Calculated properties

With PBE+D3(BJ), we obtain for BiTaTe4 (space group Pmn21) a formation energy of -0.16 eV per atom.
With PET-OMAD-S (machine-learned potential), we obtain for Ge2Si (space group P3m1) (+1% uniaxial strain along [11-20]) a strain energy of 0.712 meV atom⁻¹ and a uniaxial stress (tension positive) of 1.082 GPa.
Calculations on ZnCd5S6 (space group Cm) with GLLB-SC yield an electron effective mass of 0.17 mₑ.
With optB88-vdW, we obtain for TiHfCN (space group P4/mmm) (+0.5% biaxial strain in the (001) plane) an average volume per atom of 11.0 Å³ per atom.
With GGA-PBE, we obtain for wolframite WNiO4 (+1.5% isotropic strain within the (001) plane) a directional harmonic mean hole mass ⟨1/mh*⟩⁻¹ of 2.519 mₑ, a maximum local spin moment of 1.567 μ_B, a strain energy of 3.507 meV atom⁻¹ and a mean biaxial stress (tension positive) of 3.667 GPa. Experiment gives unstrained WNiO4 (P2/c) an ordered moment of 2.25 μB (single crystal, for Ni, single-crystal neutron diffraction).
With MACE-MPA-0+D3(BJ) (machine-learned potential), we obtain for ScYLa2O6 (space group P3m1) a lowest zone-centre optic mode frequency (negative when imaginary) of 45.76 1/cm.
Calculations on GaTaO4 (space group C2) with MACE-MPA-0 (machine-learned potential) yield a modulus of rigidity (Hill average) of 23.80 GPa, a Young's modulus (Voigt–Reuss–Hill average) of 59.97 GPa, an energy difference ΔE with respect to the P3121 ordered configuration of 11.00 meV atom⁻¹, an isotropic Poisson ratio (VRH) of 0.260, a polycrystalline longitudinal sound velocity of 3.749 km/s and a polycrystalline shear wave velocity of 2.135 km/s.
With HSE06@PBE, we obtain for a 2D form of Bi2S3 a calculated smallest direct gap of 2.042 eV.
Calculations on Al2LuLaO6 (space group Pmma) ((010) in-plane biaxial strain of -3.6%, no out-of-plane cell relaxation) with GGA-PBE (remark: doubtful) yield a directional harmonic mean hole mass ⟨1/mh*⟩⁻¹ of 1.323 mₑ.
Calculations on ramsdellite MnO2 with LDA (remark: not the ground state) yield a total magnetic moment per atom of 1.00 μB/atom.
Calculations on 8H-SiC (space group P63mc) (-3% uniaxial strain parallel to [0001]) with PET-OMAD-S (machine-learned potential) yield an average volume per atom of 10.1 Å³ per atom. Measurements on unstrained SiC (8-layer polytype, P63mc) find a volume of 10.34 Å³/atom (diffraction).
Calculations on AlInCu2O4 (space group P-3m1) with SevenNet-l3i5+D3(BJ) (machine-learned potential) (remark: without LO-TO splitting) yield a maximum zone-center phonon frequency (no LO-TO splitting) of 763 1/cm.